{"compound": "Ca3GaAs3", "space_group": "Pnma", "method": "DFT (r2SCAN)", "high-frequency dielectric constant ε∞ (r2SCAN)": 9.45}
{"compound": "Ti8C3N4", "space_group": "P4332", "method": "r2SCAN+rVV10", "intermediate principal plasma energy normalized to the largest": 1, "flat-surface solar absorptance [%]": 42, "visible light transmittance of a film 10 nm thick [%]": 39, "quasi-static Q_LSPR (−ε1/ε2) at 1064 nm": 0.34, "reflectivity at 1064 nm [%]": 71, "polarised reflectance contrast ΔR at 1064 nm [points]": 0}
{"compound": "Co7Ni3", "space_group": "Amm2", "system": "wavelength: 555, thickness: 10", "method": "PBEsol, for the best-conducting or the mean polarisation", "remark": "above a zero of ε1 at 10.49 eV that is too damped to count", "energy of the lowest-lying plasmon mode for the most conducting or the mean polarization [eV]": 11.60}
{"compound": "SrMg5Al2", "space_group": "Immm", "method": "DFT (r2SCAN)", "degree of current spin polarization (negative when minority-spin dominated) [%]": 0.00, "minimum plasma energy ħω_p over all directions [eV]": 4.49, "max. eigenvalue of the ωp tensor [eV]": 4.57, "bulk resistivity times mean free path, ρ0λ [10⁻¹⁶ Ω m²]": 18.3, "ρ × λ (best axis) [10⁻¹⁶ Ω m²]": 18.1, "ρλ figure of merit along the least favorable axis [10⁻¹⁶ Ω m²]": 18.7}
{"compound": "Sr2PCl", "space_group": "R-3m", "system": "temperature: 300, mass of: Sr, mass: 40.1", "method": "Boltzmann equation in r2SCAN+rVV10, with Sr's mass set to 40.1", "average lattice thermal conductivity at 300 K (BTE, r2SCAN) with the atomic mass of one element changed [W/mK]": 3.04, "lattice thermal conductivity along the most conductive direction at 300 K (BTE, r2SCAN, atomic mass of one element changed) [W/mK]": 3.46, "κ_lat along the lowest-conductivity axis (T = 300 K, BTE, r²SCAN, mass of one atomic species changed) [W/mK]": 2.20, "ratio of maximum to minimum directional lattice thermal conductivity at 300 K from the Boltzmann transport equation with r2SCAN and an altered atomic mass for one element": 1.57, "isotopically pure average lattice thermal conductivity at 300 K (r2SCAN, BTE, one element's mass changed) [W/mK]": 3.08, "mean relative phonon linewidth at 300 K (BTE, r2SCAN, one element's mass changed) [%]": 2.33}
{"compound": "CdCN2", "space_group": "R-3m", "method": "r2SCAN+rVV10", "modulus of rigidity (G) [GPa]": 21, "E-modulus [GPa]": 59}
{"compound": "Cu5Zn6V6O26", "space_group": "P-1", "method": "r2SCAN+U", "ΔHf [eV per atom]": -1.8}
{"compound": "AgTiF6", "space_group": "P-1", "method": "hybrid DFT (HSE06)", "remark": "the magnetic order is undecided", "largest local moment [Bohr magnetons]": 0.68, "saturation magnetisation μ_0M_s [T]": 0.00}
{"compound": "Ti5MnSb2", "space_group": "I4/mcm", "system": "(100) surface plane", "method": "DFT (r2SCAN)", "surface energy σ [J m⁻²]": 1.2}
{"compound": "Sc4Se3S", "space_group": "R-3m", "method": "DFT (r2SCAN)", "cell volume per atom [Å³ per atom]": 20}
{"compound": "Ti4CO5", "space_group": "C2/m", "method": "DFT (r2SCAN)", "width of the photon-energy range with indefinite permittivity [eV]": 0.16, "CIELAB chroma": 8, "CIE L*": 49, "red–green coordinate a*": 8, "colour coordinate b*": -3, "plasma energy (minimum over polarisation directions) [eV]": 1.42}
{"compound": "La2TiO5", "space_group": "Cmcm", "system": "temperature: 300", "method": "Boltzmann equation in the hybrid HSE06", "mean phonon thermal conductivity at 300 K from Boltzmann transport with the HSE06 hybrid functional [W/mK]": 3.19, "lattice thermal conductivity along the least conductive direction at 300 K (BTE, HSE06) [W/mK]": 1.80, "ratio of κL along the most conductive direction to that along the least conductive at 300 K (Boltzmann transport, HSE06)": 2.67, "mean relative phonon linewidth at 300 K (BTE, HSE06) [%]": 4.47, "ratio of coherences' conductivity κC to total lattice thermal conductivity at 300 K (Boltzmann equation, HSE06) [%]": 16.11}
{"compound": "ordered Mg0.2Zn0.8Se", "space_group": "I-4", "method": "r2SCAN+rVV10", "incompressibility [GPa]": 64}
{"compound": "DyTiSi", "space_group": "P4/nmm", "method": "DFT (r2SCAN)", "ρ_calc [g/cm³]": 6.43, "signed distance to the hull of all other phases (positive above) [meV/atom]": -34, "density of states at the Fermi energy [per eV per atom]": 0.41}
{"compound": "Ca3Al2O6", "space_group": "I4/mmm", "method": "PBE0", "cell volume per atom [Å³ per atom]": 11, "experiment": "Ca3Al2O6 (Pm-3m): volume = 13.43 Å³/atom (diffraction)"}
{"compound": "Sb4PSe7", "space_group": "P-3m1", "system": "wavelength: 550, thickness: 10", "method": "DFT (r2SCAN)", "plasma energy (minimum over polarisation directions) [eV]": 1.43, "intermediate principal plasma energy normalized to the largest": 1, "reflectivity at 550 nm [%]": 68, "quasi-static Q_LSPR (−ε1/ε2) at 550 nm": 0.21, "CIE L*": 86, "red–green coordinate a*": -2}
{"compound": "Ba3Sc2O6", "space_group": "I4/mmm", "method": "DFT (r2SCAN)", "BTE-calculated LTC along the a axis at 300 K using r2SCAN [W/mK]": 5.03, "BTE-calculated b-direction phonon thermal conductivity κph at 300 K in r2SCAN [W/mK]": 5.03, "r2SCAN BTE lattice thermal conductivity along c at 300 K [W/mK]": 3.24, "phonon mean free path at which the normalized cumulative κL reaches 0.5 (BTE with r2SCAN, T = 300 K) [nm]": 16.9, "κL (avg., isotopically pure, 300 K, r2SCAN-BTE) [W/mK]": 4.44, "four-phonon (4ph) share of scattering among the phonons responsible for heat transport at 300 K from the Peierls–Boltzmann equation in r2SCAN [%]": 9.9}
{"compound": "Fe3S", "space_group": "I-4", "method": "DFT (r2SCAN)", "largest local moment [Bohr magnetons]": 2.95, "saturation magnetisation μ_0M_s [T]": 2.00, "absolute spin polarisation at the Fermi level [%]": 67, "FM stabilisation energy against the most favourable competing order [meV per magnetic atom]": 104}
{"compound": "monoclinic As2Se3", "space_group": "P21/c", "system": "temperature: 300", "method": "HSE06+D3", "lattice thermal conductivity along the c axis at 300 K (BTE, HSE06) [W/mK]": 3.47, "experiment": "As2Se3 (phase not stated): thermal conductivity = 1.4 W/(m K) (polycrystal, 300 K, approximate value)"}
{"compound": "Ti3SiO", "space_group": "Cmcm", "method": "DFT (r2SCAN)", "r2SCAN λ⟨ω²⟩ with spin-orbit correction where applied [meV²]": 327, "Allen–Dynes logarithmic average frequency [meV]": 29.6}
{"compound": "MgCd2S3", "space_group": "Cmc21", "method": "r2SCAN+rVV10", "ρ_calc [g/cm³]": 3.97, "signed distance to the hull of all other phases (positive above) [meV/atom]": 16, "cohesive energy [eV per atom]": 3.35}
{"compound": "MnCo3Ga2", "space_group": "Cmmm", "method": "DFT (r2SCAN)", "largest local moment [Bohr magnetons]": 3.36, "saturation magnetisation μ_0M_s [T]": 0.00, "absolute spin polarisation at the Fermi level [%]": 0.00, "FM stabilisation energy against the most favourable competing order [meV per magnetic atom]": -28}
{"compound": "Hf6O", "space_group": "R-3", "method": "DFT (r2SCAN)", "cell volume per atom [Å³ per atom]": 19}
{"compound": "Ta2GaC MAX phase", "space_group": "P63/mmc", "method": "DFT (r2SCAN)", "ΔHf [eV per atom]": -0.6}